Crystal & Symmetry & System & Method & Remark & Calculated band gap [eV] & observed \\
\hline
BaSrCuGe(11-20) surface & R3m, #160 & film 8.6 angstroms in thickness & PBEsol & - & 0.00 & - \\
In5P2Sb3 & Immm, #71 & - & BEEF-vdW & - & 0.00 & - \\
Ta2NbCo9(0001) surface & R-3m, #166 & film 12.3 angstroms in thickness & HSEsol & - & 0.00 & - \\
BaY2NiO5 & Immm & (100) surface, 7.5 Å film & HISS & not the ground state & 3.95 & bulk BaY2NiO5 (Immm): band gap = 2.3 eV (photoemission and inverse photoemission) \\
Hf3Cr2N5 & I4/mmm & - & HSE06 & - & 0.00 & - \\
MgScAu2 & P63/mmc, #194 & - & HSE06 & - & 0.00 & - \\
Hf2NiCu3Al2(11-20) surface & P3m1, #156 & film 6.2 angstroms in thickness & HSE06 & - & 0.00 & - \\
Ag2SiAs2 & I-42d & - & HSE06 & - & 0.62 & - \\
TiCoNi2Si2 & P21/m, #11 & - & HISS & - & 0.00 & - \\
Cs2HfBr2Cl3I & Fmm2, #42 & - & r2SCAN & - & 3.13 & - \\
TiTaSb(100) surface & I4/mmm, #139 & film 4.0 angstroms in thickness & HSE06 & - & 0.00 & - \\
zinc blende CdSe & - & - & r²SCAN+rVV10 & - & 0.97 & band gap = 1.7 eV (zincblende, 300 K) \\
CaSc4Zn5(101) surface & P4/mmm, #123 & film 13.2 angstroms in thickness & HISS & - & 0.00 & - \\
Ti3C2N(010) surface & Immm, #71 & film 8.5 angstroms in thickness & LDA & - & 0.00 & - \\
HfAgZn & I4mm, #107 & - & r2SCAN & - & 0.00 & - \\
AgIn4 & I4/m & (100) surface, 10.3 Å film & HSE06 & - & 0.00 & - \\
BaAu2SnS4 & I222 & (010) surface, 7.7 Å film & MS0 & - & 2.27 & - \\
YScCS & P63mc & - & optPBE-vdW & - & 0.00 & - \\
SrN(001) surface & C2/m, #12 & film 6.6 angstroms in thickness & PBEsol & - & 0.00 & - \\
Hf2Zr2CN & Cmmm & (100) surface, 11.3 Å film & r2SCAN & - & 0.00 & - \\
Ca2Au2Cu & Immm, #71 & - & HSE06 & - & 0.00 & - \\
Sc6Ru5Co(001) surface & Immm, #71 & film 13.4 angstroms in thickness & HISS & - & 0.00 & - \\
Ti2CSb(11-20) surface & R-3m, #166 & film 6.4 angstroms in thickness & r2SCAN & - & 0.00 & - \\
Ti3Ru3Ni2Al2(010) surface & Amm2, #38 & film 8.3 angstroms in thickness & r²SCAN+rVV10 & - & 0.00 & - \\